rhombohedral NiFe [No. 166] by RPBE → density of states within about 0.2 eV of the Fermi level 0.865 states/eV per atom, mean Fermi velocity 3.539 10⁵ m/s, spin polarisation near the Fermi level -50.26 %, largest spin moment on one atom 2.426 μB [measured: NiFe (alloy, Fm-3m): ordered moment = 2.6 μB (for Fe, neutron diffuse scattering)]
CsCl-type CuZr, uniaxial [110] strain of +1%, laterally clamped by LDA → density of states within about 0.2 eV of the Fermi level 1.292 states/eV per atom, mean Fermi velocity 3.197 10⁵ m/s, energy relative to the unstrained cell 1.103 meV/atom, uniaxial stress, positive in tension 1.981 GPa